{"formula": "orthorhombic TaWN2 (100)", "sg": "Imm2, no. 44", "case": "film 4.3 angstroms in thickness", "xc": "r2SCAN", "E_vac − EF [eV]": 4.05}
{"formula": "orthorhombic SnSi5 (010)", "sg": "Imm2, no. 44", "case": "d_slab = 11.9 Å, hydrogen termination", "xc": "HSE06@PBE", "calculated direct gap Eg,dir [eV]": 1.199}
{"formula": "trigonal AuPdSn2", "sg": "P-3m1, no. 164", "xc": "PET-MAD-S 1.6 (machine-learned potential)", "formation enthalpy [eV per atom]": -0.31}
{"formula": "orthorhombic TaNbP2 (100)", "sg": "Imm2, no. 44", "case": "film 8.3 angstroms in thickness", "xc": "PBE", "γ_surf [J m-2]": 2.72}
{"formula": "epsilon-Ag3Sn (100)", "sg": "Pmmn, no. 59", "case": "film 4.9 angstroms in thickness", "xc": "PBE", "nearest-neighbor distance averaged over all atoms [Å]": 2.985, "height difference between the highest and lowest nuclei in the film [Å]": 2.580, "shortest nearest-neighbor distance [Å]": 2.981}
{"formula": "cubic Li3Cu", "sg": "Pm-3m, no. 221", "xc": "PBEsol", "density ρ [g/cm^3]": 2.378, "nearest-neighbor distance averaged over all atoms [Å]": 2.752, "lattice constant a [Å]": 3.891, "average distance from Li to its 12 nearest neighbors [Å]": 2.752, "average distance from Cu to its 12 nearest neighbors [Å]": 2.752}
{"formula": "D022 VNi3", "case": "H(i) (q = 0), 36-atom supercell", "xc": "PBE", "greatest distance moved by any host atom [Å]": 0.070}
{"formula": "4H-zinc sulphide", "sg": "P63mc, no. 186", "xc": "PBE", "average volume per atom [A^3/atom]": 20.1, "experiment": "volume 19.81 Å³/atom (4-layer polytype, diffraction)"}
{"formula": "orthorhombic PbSn (110)", "sg": "Pmma, no. 51", "case": "film 11.8 angstroms in thickness", "xc": "PET-OMat-S (machine-learned potential)", "γ_surf [J m-2]": 0.04}
{"formula": "cubic Ca6SnGeO2", "sg": "Fm-3m, no. 225", "xc": "MACE-MPA-0 (machine-learned potential)", "B0 [GPa]": 61}
{"formula": "monoclinic SnPtS4", "sg": "C2/m, no. 12", "case": "two-dimensional (2D) nanosheet, 4L", "xc": "LDA", "remark": "doubtful", "mh* (harmonic average over directions) [m_e]": 1.305}
{"formula": "hessite (silver(I) telluride)", "xc": "PET-MAD-S 1.6 (machine-learned potential)", "average volume per atom [A^3/atom]": 23.1, "experiment": "volume 22.56 Å³/atom (297 K, diffraction)"}
{"formula": "trigonal GaAl2As3", "sg": "P3m1, no. 156", "case": "v(Al) (q = 0) (site 1 of 2), in-plane biaxial strain of +1%, (0001) orientation (pseudocubic {111}), 54-atom simulation cell", "xc": "HSE06", "calculated gap between the highest occupied and lowest unoccupied levels [eV]": 0.213, "maximum atom-resolved spin moment [Bohr magnetons]": 0.275}
{"formula": "alpha-cristobalite silicon dioxide (001)", "case": "film 6.9 angstroms in thickness", "xc": "SevenNet-l3i5 (machine-learned potential)", "γ_surf [J m-2]": 1.90, "experiment": "SiO2 (amorphous): mean surface energy 0.259 J/m² (296 K, surface enthalpy, dried precipitated silica gel, heat of solution calorimetry)"}
{"formula": "orthorhombic Sc4In2AlGaN8", "sg": "Fmm2, no. 42", "xc": "r2SCAN", "density ρ [g/cm^3]": 5.731, "nearest-neighbor distance averaged over all atoms [Å]": 2.184, "lattice constant a [Å]": 6.326, "cell length b [Å]": 9.041, "length of lattice vector c [Å]": 12.53, "average distance from Al to its 6 nearest neighbors [Å]": 2.151}
{"formula": "double perovskite LiBa2ReO6", "sg": "Fm-3m", "xc": "PBEsol", "highest Gamma-point phonon wavenumber of the calculated cell [1/cm]": 795.6}
{"formula": "tetragonal Zr2CN (110)", "sg": "P4/mmm, no. 123", "case": "film 11.5 angstroms in thickness", "xc": "LDA", "remark": "doubtful: it includes the strain energy of another functional's geometry", "γ_surf [J m-2]": 1.81}
{"formula": "rock-salt AlAs", "sg": "Fm-3m", "case": "(110) surface, 13.0 Å film", "xc": "PBE", "remark": "doubtful", "DOS within ~0.2 eV of EF [states/eV per atom]": 0.298}
{"formula": "thorium monoantimonide", "case": "(001)-oriented film, thickness ≈ 13 Å", "xc": "rev-vdW-DF2", "E_vac − EF [eV]": 3.80}
{"formula": "rhombohedral TiNbC2 (10-10)", "sg": "R-3m, no. 166", "case": "film 3.6 angstroms in thickness", "xc": "PBE", "nearest-neighbor distance averaged over all atoms [Å]": 2.055, "height difference between the highest and lowest nuclei in the film [Å]": 2.309, "shortest nearest-neighbor distance [Å]": 2.040}
{"formula": "tetragonal scheelite BiVO4", "sg": "I41/a", "xc": "PBEsol", "average volume per atom [A^3/atom]": 12.6, "experiment": "BiVO4 (Pbcn): volume 13.51 Å³/atom (diffraction)"}
{"formula": "orthorhombic Mg2PdAg", "sg": "Cmmm, no. 65", "case": "Cd(Ag), (110)-oriented, in-plane biaxial strain of +1.2%, 1 of 8 sites doped", "xc": "PBE", "DOS within ~0.4 eV of EF [states/eV per atom]": 0.350}
{"formula": "WO3", "sg": "Pm-3m", "case": "N substituting for O, 1 in 24", "xc": "r2SCAN", "net spin magnetization integrated over the cell [Bohr magnetons]": 1}
{"formula": "H2NiO2", "sg": "P-3m1", "xc": "LDA", "magnetic moment per atom [μB per atom]": 0.40}